First-principles data

## NbKO3 (P4mm, #99), Sb replacing Nb, doped with 12.5% antimony
HSE06 results
remark: doubtful: the cells may differ in a second way, such as a distortion that only some of them made, so their differences needn't come from the stated change
calculated widest band gap in the vicinity of the Fermi level: 3.740 eV
calculated gap between the highest occupied and lowest unoccupied levels: 3.740 eV

## VTa2O6 (C2/m, #12), neutral Ta vacancy, simulation box of 36 atoms
TPSSh results
calculated widest band gap in the vicinity of the Fermi level: 1.601 eV
calculated gap between the highest occupied and lowest unoccupied levels: 1.601 eV
cell spin magnetic moment: 7 μB
largest local spin magnetic moment μ_spin: 1.937 μB

## Al2Ga4N5P (R3, #146), neutral N vacancy (site 1 of 3), simulation box of 24 atoms
GW (G0W0@r2SCAN) results
remark: doubtful
calculated widest band gap in the vicinity of the Fermi level: 1.161 eV

## wolframite-type MoNiO4, Pd replacing Ni, 1 out of 4
r2SCAN results
remark: doubtful: a missing or small moment may come from starting with too little spin, or none
calculated widest band gap in the vicinity of the Fermi level: 0.446 eV
calculated gap between the highest occupied and lowest unoccupied levels: 0.000 eV
experimental value: undoped MoNiO4 (P2/c): band gap = 1.7 eV (polycrystal, 295 K, optical reflectance edge)